r²SCAN+SOC gives HfNb$_2$Si$_2$C$_5$ (R3m, no. 160) an average volume per atom of 13.0 A^3/atom.
AM05 predicts that Ca$_3$NbSn$_2$O$_9$ (P-3m1, no. 164) has an average volume per atom of 13.8 A^3/atom.
DFT (PBEsol) gives TaW (P2$_1$/m, no. 11) an average volume per atom of 16.5 A^3/atom.
r2SCAN meta-GGA predicts that HgSb2Se2Cl2 (C2/m) has an average volume per atom of 29.5 A^3/atom.
DFT-LDA predicts that zinc-blende SrO (F-43m) has an average volume per atom of 20.5 A^3/atom. In experiments on SrO (Fm-3m), the volume is 14.99 Å³/atom (diffraction).
DFT (PBEsol) predicts that BaMgAl (I4/mmm, no. 139) (uniaxial [110] strain of +1%) has an average volume per atom of 30.9 A^3/atom.
DFT (PBEsol) predicts that NiSc (Pm-3m, no. 221) has an average volume per atom of 15.2 A^3/atom. Experiment gives NiSc (Pm-3m) a volume of 15.94 Å³/atom (diffraction).
DFT (PBEsol) gives Ba$_2$Mn$_2$FeCoP$_4$ (C222, no. 21) (P = 6 GPa) an average volume per atom of 16.4 A^3/atom.